DFT results

## NaGaVO4 in I-4
PBEsol results
atomic volume: 15.1 A^3/atom

## BSi2Sb in #122
PBEsol results
atomic volume: 18.2 A^3/atom

## TiIr in #65, (001) biaxial strain, ε = -0.75%
r²SCAN results
atomic volume: 14.7 A^3/atom
experiment: unstrained TiIr (P4/mmm): volume 15.21 Å³/atom (diffraction)

## Zn3PdAg in #15
r²SCAN results
atomic volume: 14.7 A^3/atom

## Al3B2P3As2 in #160, (0001) biaxial strain, ε = +1.5%
MACE-MPA-0 (machine-learned potential) results
atomic volume: 18.4 A^3/atom

## Ga3PAsBi in #44
r²SCAN results
atomic volume: 24.6 A^3/atom

## ordered Si2.5Ge1.5C in #160, under 4 GPa pressure
PBEsol results
atomic volume: 15.7 A^3/atom

## Ti2W in #139, (001) biaxial strain, ε = -1.5%
r²SCAN+SOC results
atomic volume: 16.3 A^3/atom

## ScGaF6 in Fm-3m
HSE06 results
atomic volume: 14.9 A^3/atom

## Ca2Au2AsBi in P3m1
r²SCAN results
atomic volume: 24.4 A^3/atom

## LaOsH6 in #166
SCAN+rVV10 results
atomic volume: 9.3 A^3/atom

## ordered PbGe0.5Sn0.5 in #25
SOGGA11 results
atomic volume: 35.0 A^3/atom

## MgCd3S2Te2 in Amm2
PBEsol results
atomic volume: 28.7 A^3/atom

## Pb3SnS2Se2 in #65, under 4 GPa pressure
r²SCAN results
atomic volume: 25.8 A^3/atom

## Ga2Se2Te in #109, uniaxial strain ε = -1% along [001]
r²SCAN-L results
atomic volume: 28.8 A^3/atom
experiment: unstrained Ga2Se2Te (I41md): volume 28.26 Å³/atom (diffraction)

## MgCd3SeS3 in #38
MN15 results
atomic volume: 25.1 A^3/atom

## ordered Ga0.5Al0.5O in #166
mBEEF results
atomic volume: 10.4 A^3/atom

## CaAlSbO in #186
PET-MAD-S 1.6+D3(BJ) (machine-learned potential) results
atomic volume: 21.0 A^3/atom

## FeB-type HfB
PBEsol results
atomic volume: 12.7 A^3/atom

## Sr2Ca2Bi2S in #139, uniaxial strain ε = -1.5% along [001]
PET-MAD-S 1.6 (machine-learned potential) results
atomic volume: 34.0 A^3/atom

## alpha-ThSi2-type LaGe2, uniaxial strain ε = +1% along [001]
r²SCAN results
atomic volume: 24.2 A^3/atom

## Sr3GaO in Pm-3m
TPSS results
atomic volume: 27.2 A^3/atom

## MgLuScIn in #216
r²SCAN+rVV10 results
atomic volume: 23.3 A^3/atom

## ZrTiPd in #129, (001) biaxial strain, ε = -0.8%
r²SCAN results
atomic volume: 17.9 A^3/atom